Comparing methods with experiment: static dielectric constant

zinc-blende ZnS. Calculations give 8.3 with hybrid DFT (HSE06), 8.979 with DFT (PBEsol) and 8.82 with DFT-LDA. Experiment gives 8.9 (300 K, oscillator fit to infrared reflectivity).

rock-salt AgCl (Fm-3m). Calculations give 12.17 with DFT (PBEsol), 14.3 with hybrid DFT (HSE06) and 10.94 with DFT (r2SCAN). In the lab it is 12.3 (rock salt (B1), at 1 MHz) and 11.14 (low frequency (e.g. 60 Hz or 1 kHz)).

zinc blende ZnS. Calculations give 8.75 with DFT-LDA. In the lab it is 8.9 (300 K, oscillator fit to infrared reflectivity), 8.6 (β, 300 K) and 8.3 (sphalerite, mineral).

aragonite CaCO3. Calculations give 10.2 with PBE0, 12.8 with DFT (PBE) and 9.09 with DFT (r2SCAN). Experiment gives 8.67 (aragonite, at 1 MHz) and 8.18 (powder, coaxial line at 900 MHz).

antifluorite K2O. Calculations give 7.94 with DFT (r2SCAN), 9.321 with DFT (PBE) and 7.804 with DFT-LDA. In the lab it is 16 (at 450 MHz).

zinc-blende InSb (F-43m). Calculations give 15.8 with HSEsol, 16.6 with hybrid DFT (HSE06) and 14.8 with HSE06+D3. Measurements give 17 (298 K), 17.9 (298 K) and 16.8.

perovskite BaZrS3. Calculations give 67.5 with DFT (PBEsol), 75.2 with DFT (r2SCAN) and 87.6 with DFT (PBE). Measurements give 80 (distorted perovskite (GdFeO3 type), single crystal, impedance spectroscopy).

Ruddlesden-Popper Sr2TiO4 (I4/mmm). Calculations give 59.7 with DFT (r2SCAN), 52.1 with DFT-LDA and 105.5 with DFT (PBE). Experiment gives 39.41 (tetragonal Ruddlesden-Popper n=1, ceramic, Hakki-Coleman dielectric resonator) and 42 (polycrystal, microwave dielectric measurement).

zinc-blende CuCl (F-43m). Calculations give 6.57 with hybrid DFT (HSE06), 6.95 with DFT (r2SCAN) and 7.35 with DFT-LDA. In the lab it is 7.9 (γ) and 10 (cubic, -43m, unclamped).

double perovskite Ba2DySbO6. Calculations give 21.8 with DFT (r2SCAN). Measurements give 17 (polycrystal, 97% dense, dielectric measurement at 3 MHz).

Sr2MgGe2O7 melilite. Calculations give 8.78 with DFT (r2SCAN). In the lab it is 8.56 (polycrystal, microwave dielectric measurement).

YInO3 (P63cm). Calculations give 12.6 with DFT-LDA, 14.2 with DFT (PBE) and 12.5 with PBE0. In the lab it is 10 (295 K, impedance spectroscopy).

spinel CdCr2S4 (Fd-3m). Calculations give 10.1 with PBE0, 13.4 with DFT (PBE) and 13.8 with DFT (PBEsol). Measurements give 9.66 (spinel, 79 K) and 9.79 (spinel, 300 K).

andalusite (Al2SiO5). Calculations give 7.248 with DFT (PBEsol) and 7 with DFT (r2SCAN). Experiment gives 6.9 (andalusite, 298 K) and 8.28 (measured on mineral powder).

cubic perovskite KMgF3 (Pm-3m). Calculations give 6.905 with DFT (PBE), 6.536 with PBEsol+D3(BJ) and 6.392 with DFT-LDA. Experiment gives 5.39 (single crystal, infrared reflectivity at room temperature) and 5.98.

HgSb4S8 (C2/c). Calculations give 111 with DFT (PBE), 30.6 with DFT (r2SCAN) and 79.5 with DFT-LDA. Experiment gives 105 (livingstonite, along c, 295 K, at 10 GHz, varies 90-125 between specimens) and 27 (livingstonite, in the basal plane, 295 K, at microwave frequency).